Calculated properties

AlLaCaO4 (I4mm) by TASK → calculated excess of the least direct gap over the band gap in TASK 0.45 eV
SbCl5 (P63/mmc) by rev-vdW-DF2 → formation energy -0.76 eV per atom
MgLiF3 (Pnma) by DFT (r2SCAN) → volume 9.8 Å³ per atom
Sr2CoO3F (P-1) by DFT (r2SCAN) → largest atomic moment 2.64 μB, magnetisation 0.00 T, lead of parallel spins over the best other order -91 meV per magnetic atom; vs experiment: Sr2CoO3F (alloy, I4/mmm): ordered moment 3.18 μB (for Co, 3 K, neutron powder diffraction)
Al15Lu17O48 (R-3) by hybrid DFT (HSE06) → magnetic moment 0.00 μB per atom
Al4Co3 (R-3m) by DFT (r2SCAN) → formation energy -0.40 eV per atom
Sn2Pt2Ce (P21/m) by DFT (r2SCAN) → density 11.31 g/cm³, energy above competing phases -15 meV/atom, cohesive energy 5.30 eV/atom, states at Fermi level 0.54 per eV per atom
Fe2TlNaO6 (P21) by r2SCAN+U → formation energy -1.27 eV per atom
BeRu2Y2B3 (Pc) by DFT (r2SCAN) → density 6.79 g/cm³, cohesive energy 5.95 eV/atom, states at Fermi level 0.62 per eV per atom
GaMnSc (Imma) by DFT (r2SCAN) → formation energy -0.46 eV per atom
P2S8 (C2/c) by r2SCAN+D4 → formation energy -0.06 eV per atom
SnGd3B (Pm-3m) by DFT (r2SCAN) → magnetic moment 0.00 μB per atom